Calculated properties

- Ca$_{2}$Bi$_{2}$AlBO$_{8}$ in Cm, #8: PBEsol+D3 ΔE$_{f}$ -2.42 eV atom⁻¹
- ScAg in Cmcm: optB88-vdW ΔE$_{f}$ -0.26 eV atom⁻¹; vs experiment: ScAg (Pm-3m): formation enthalpy -52.5 kJ/mol, or -0.272 eV/atom
- ZrVNb$_{2}$N$_{4}$ in Pmm2, #25: DFT (r2SCAN) ΔE$_{f}$ -1.35 eV atom⁻¹
- CuCo$_{3}$Pt$_{2}$ in P2/m, #10: DFT (r2SCAN) ΔE$_{f}$ -0.05 eV atom⁻¹
- MnFeNi$_{4}$Cu$_{2}$N$_{2}$ in I4/mmm, #139: DFT-LDA (remark: not the ground state; doubtful: it includes the strain energy of another functional's geometry) ΔE$_{f}$ -0.20 eV atom⁻¹
- Sr$_{3}$Ag$_{2}$PdZn$_{3}$Ga$_{3}$ in Cm, #8: vdW-DF2 ΔE$_{f}$ -0.40 eV atom⁻¹
- Ca$_{2}$RuH$_{6}$ in Fm-3m, #225: DFT (PBEsol) ΔE$_{f}$ -0.67 eV atom⁻¹
- ordered Ca$_{2}$ZnSb$_{0.5}$As$_{0.5}$Bi in Cm, #8: DFT (r2SCAN) ΔE$_{f}$ -0.92 eV atom⁻¹
- Hf$_{2}$Sb in I4/mmm, #139: DFT (PBEsol) ΔE$_{f}$ -0.45 eV atom⁻¹
- CdPbSTe in Pmm2, #25: MS0 ΔE$_{f}$ -0.37 eV atom⁻¹
- HfNi$_{6}$Al in P-6m2, #187: hybrid DFT (HSE06) ΔE$_{f}$ -0.38 eV atom⁻¹
- Sn$_{3}$PbSi in R3m, #160: DFT (r2SCAN) ΔE$_{f}$ 0.18 eV atom⁻¹
- MoNi$_{2}$P$_{2}$ in P-3m1, #164: mBEEF ΔE$_{f}$ -0.38 eV atom⁻¹
- WRuNi$_{2}$ in I-4m2, #119: DFT (PBEsol) ΔE$_{f}$ -0.06 eV atom⁻¹
- Ta2W2Ti in C2/m: DFT (r2SCAN) ΔE$_{f}$ -0.01 eV atom⁻¹
- ordered Mo$_{0.5}$W$_{0.5}$Se$_{2}$ in P-6m2, #187: SCAN (remark: doubtful: it includes the strain energy of another functional's geometry) ΔE$_{f}$ -0.60 eV atom⁻¹